Simulation summary

We ran PET-OMat-S (machine-learned potential) on MgCu₂SnSe₃Te (Cm) and found that its cell volume per atom is 26.1 Å³ per atom. We ran DFT (PBEsol) on Nb₅Si (Cmmm) and found that its cell volume per atom is 16.8 Å³ per atom. When Ti₄Zn₃ (P6/mmm) is calculated with r2SCAN meta-GGA, the cell volume per atom is 15.4 Å³ per atom. When Sn2Ge3Se6 (C2) is calculated with SCAN+rVV10, the cell volume per atom is 24.4 Å³ per atom. We ran MACE-MPA-0 (machine-learned potential) on ordered AlP₀.₅Sb₀.₅ (Pmc2₁) ([001] axis strained uniaxially by +1.2%) and found that its cell volume per atom is 25.0 Å³ per atom. When Au₄Ca₄BiSb₃ (P-43m) is calculated with PET-MAD-S 1.6 (machine-learned potential), the cell volume per atom is 26.3 Å³ per atom. We ran EAM (force field) on PtAu (P4/nmm) and found that its cell volume per atom is 16.2 Å³ per atom. When Ag3Cu (I4/mmm) is calculated with r2SCAN meta-GGA, the cell volume per atom is 15.9 Å³ per atom. When Cs2NaAlBr6 (Fm-3m) is calculated with DFT-LDA, the cell volume per atom is 29.8 Å³ per atom. We ran MS-PBEl on BeCa₃O₄ (I-42m) and found that its cell volume per atom is 13.7 Å³ per atom. When Y₂CuAgSn (Amm2) (under 6 GPa) is calculated with DFT-LDA, the cell volume per atom is 19.8 Å³ per atom. We ran r²SCAN+D3(BJ) on η-AuSn₄ (Ccce) (under biaxial strain of -0.8% in the (001) plane) and found that its cell volume per atom is 24.7 Å³ per atom. Measurements on unstrained AuSn4 (Aea2) find a volume of 24.84 Å³/atom (diffraction). We ran BEEF-vdW on 2H-TaS₂ and found that its cell volume per atom is 21.0 Å³ per atom. Measurements on it find a volume of 19.18 Å³/atom (diffraction). When BaCa3Zn4Ge4 (C2/m) is calculated with r2SCAN meta-GGA, the cell volume per atom is 23.2 Å³ per atom. We ran r2SCAN meta-GGA on Ag4AuSn (C2) (-2.4% uniaxial strain along [001]) and found that its cell volume per atom is 18.2 Å³ per atom. When Zn₂CdGe₃As₆ (C2) is calculated with optPBE-vdW, the cell volume per atom is 24.9 Å³ per atom. We ran DFT-LDA on Ca₂MgS₃ (P-3m1) and found that its cell volume per atom is 20.0 Å³ per atom. When Sr₄GeSe₅ (I4) is calculated with HSEsol, the cell volume per atom is 28.7 Å³ per atom. We ran r2SCAN meta-GGA on PtAg₂Zn₃ (P4/mmm) and found that its cell volume per atom is 15.1 Å³ per atom. We ran DFT (PBEsol) on K₃NbSeTe₃ (R3m) and found that its cell volume per atom is 36.1 Å³ per atom. We ran HSE12s on BaTeS₂ (P4mm) and found that its cell volume per atom is 28.3 Å³ per atom. We ran DFT-LDA on ordered Si₀.₃₇₅Ge₀.₆₂₅ (P-43m) and found that its cell volume per atom is 21.3 Å³ per atom. We ran DFT-LDA on In₃GaSe₃S (Cm) and found that its cell volume per atom is 26.3 Å³ per atom. We ran DFT-LDA on ZrPtS₃Te (P3m1) (under biaxial strain of -1% in the (0001) plane) and found that its cell volume per atom is 20.8 Å³ per atom. When Co₂RuSi₂ (I4/mmm) (under biaxial strain of -1% in the (001) plane) is calculated with PET-OMat-S (machine-learned potential), the cell volume per atom is 12.3 Å³ per atom. We ran DFT (PBEsol) on LaAgOSe (P4/nmm) and found that its cell volume per atom is 19.1 Å³ per atom. We ran r2SCAN meta-GGA on CuGePTe (R3m) and found that its cell volume per atom is 23.1 Å³ per atom. We ran BEEF-vdW on Li2MgZnSb2 (P-4m2) and found that its cell volume per atom is 23.6 Å³ per atom. We ran HSE06 hybrid DFT on Be4ZnCdSe6 (P1) and found that its cell volume per atom is 19.6 Å³ per atom. We ran rVV10 on ordered HfS₁.₂₅Te₀.₇₅ (Pm) and found that its cell volume per atom is 26.4 Å³ per atom. We ran MACE-MPA-0 (machine-learned potential) on Mo2CoB2 (Immm) and found that its cell volume per atom is 10.3 Å³ per atom. When zinc-blende ZnS (F-43m) ([001] axis strained uniaxially by -3%) is calculated with Stillinger-Weber (force field), the cell volume per atom is 19.6 Å³ per atom. In experiments on unstrained ZnS (F-43m), the volume is 20.51 Å³/atom (diffraction).